Simulation summary

| Crystal | Symmetry | System | Theory | Remark | Result | experiment |
|---|---|---|---|---|---|---|
| hexagonal Li3Sb | P63/mmc | - | DFT-PBEsol | - | calculated band gap 0.39 eV | band gap = 1.0 eV (hexagonal, n-type) |
| C₆H₈N₂O₂ | P2₁/c, no. 14 | external pressure of 4 GPa | optB86b-vdW | - | calculated smallest direct gap 2.130 eV | - |
| CoPtSi | P6₃/mmc, no. 194 | - | optB88-vdW | doubtful: it includes the strain energy of another functional's geometry | formation energy -0.33 eV per atom | - |
| Pd₂NiSn₄ | R3̄m, no. 166 | +1.5% strain applied along the [11̄00] axis | DFT-r2SCAN | - | lattice constant a 4.249 Å; density 8.723 g/cm³; mean distance to the nearest neighbour 2.640 Å; mean transverse strain -0.561 % | - |
| Ni2Pd4Ge3 | Amm2 | +2% biaxial strain in the (001) plane | SG4 | - | density of states within about 0.2 eV of the Fermi level 0.322 states/eV per atom | - |
| triclinic rubrene (C₄₂H₂₈) | - | - | DFT (LDA) | doubtful | electron effective mass 5.34 electron masses | - |
| SrMgBi₄O₈ | Cm, no. 8 | - | rev-vdW-DF2 | - | formation energy -1.76 eV per atom | - |
| Ti₅CrMn₆ | Immm, no. 71 | external pressure of 7.5 GPa | mBEEF | - | calculated band gap 0.00 eV | - |
| TlInAl₂Po₄ | P4/nbm, no. 125 | - | AM05 | doubtful: it includes the strain energy of another functional's geometry | energy relative to the I422 order 0.230 meV/atom | - |
| Bi₆Se₄S₂Te₃ | P1̄, no. 2 | - | r²SCAN+D3(BJ) | - | formation energy -0.35 eV per atom | - |
| Sn5Si8C | R3m | - | DFT-PBEsol | - | volume 23.3 Å³ per atom | - |
| Zr2SnP | P63/mmc | - | DFT-r2SCAN | - | density of states within about 0.2 eV of the Fermi level 0.672 states/eV per atom | - |
| HfVSeTe3 | Pm | on the lattice of HfNbSeTe3 | DFT-PBEsol | - | calculated band gap 0.00 eV | - |
| KCNS | Pbcm, no. 57 | - | DFT-PBEsol | - | volume 20.5 Å³ per atom | volume = 20.93 Å³/atom (diffraction) |
| Lu₂SeO₅ | Aem2, no. 39 | - | rVV10 | - | hole mass (harmonic mean over directions) 1.858 m_e | - |
| YZn₄In | Cmmm, no. 65 | - | DFT-r2SCAN | - | lattice constant a 5.236 Å; lattice constant b 9.863 Å; lattice constant c 4.232 Å; density 7.070 g/cm³; mean distance to the nearest neighbour 2.676 Å | - |
| Ca₂ZrPdO₆ | Fm3̄m, no. 225 | - | TASK | doubtful | electron effective mass 0.36 electron masses | - |
| ordered Al₀.₆₂₅Ga₀.₃₇₅N | C222, no. 21 | - | TASK | - | onset of strong absorption (10 per μm) 6.132 eV; reflectance at 589 nm 14.20 %; refractive index at 589 nm 2.209; extinction coefficient at 589 nm 0.000; refractive index at 193 nm 2.767; extinction coefficient at 193 nm 0.248 | - |
| Ti₂V₂C₃ | R3m, no. 160 | external pressure of 6 GPa | DFT-r2SCAN | - | lattice constant a 2.983 Å; lattice constant c 28.23 Å; density 5.348 g/cm³; mean distance to the nearest neighbour 2.041 Å; shortest distance from C to its first shell of neighbours 1.967 Å; longest distance from C to its first shell of neighbours 2.222 Å | - |
| Ag₅Tl₃ | C2/m, no. 12 | lattice parameters set to Ag₅Al₃ values | DFT-r2SCAN | - | mean distance to the nearest neighbour 2.751 Å; mean distance from the Tl site to its 12 nearest neighbours 2.890 Å | - |
| Ti₃NbFe₂ | P4/mmm, no. 123 | - | DFT (LDA) | - | formation energy -0.35 eV per atom | - |
| SrCaIr₂In₈ | Pmm2, no. 25 | - | DFT-r2SCAN | - | density of states within about 0.4 eV of the Fermi level 0.266 states/eV per atom | - |
| C4H5N3O2 | P1 | - | HSE06+D3 | - | calculated smallest direct gap 3.386 eV; hole mass (harmonic mean over directions) 1.641 m_e | - |
| In3GaAl3P7 | R3m | +1% biaxial strain in the (0001) plane | DFT-HSE06 | - | volume 22.9 Å³ per atom | - |